1. Mo2TiS3Se3, sheet: GGA-PBE mean distance to the closest neighbouring atom 2.459 angstrom, distance between the outermost atomic planes 3.198 angstrom, unit-cell parameter a 5.725 angstrom, average of the 6 shortest interatomic distances from the Mo site 2.498 angstrom
2. AlB2-type calcium disilicide (P6/mmm, No. 191): WC calculated E_g 0.00 eV [experiment: CaSi2 (6-layer polytype, R-3m): band gap = 0 eV (metallic, no gap)]
3. Hf2Ti2CN3 (R-3m): PET-MAD-S 1.6 (machine-learned potential) elastic stiffness c44 188.4 GPa, isotropic Poisson ratio (VRH) 0.220, longitudinal wave velocity of the polycrystalline aggregate 6.879 km/s, v_t (polycrystal) 4.120 km/s, elastic Debye temperature θ_D 613.6 K
4. ordered PbSe0.5Te0.5 (R-3m, No. 166), +2% equibiaxial strain in (0001), other strain components zero: LDA (remark: without LO-TO splitting) top zone-centre optical mode 120 1/cm
5. KLaTi2O6 (Amm2): GGA-PBE mean atomic volume 12.3 A^3/atom
6. L21 MgNi2Sn: r²SCAN bulk modulus 130 GPa
7. TaVS5 (I4mm): GGA-PBE mean atomic volume 31.9 A^3/atom
8. Mo3S6Se2Ta (Imm2, No. 44), +2% uniaxial deformation along [100]: GFN1-xTB (tight binding) near-Fermi-level density of states (DOS, window half-width ≈ 0.4 eV) 0.355 states/eV per atom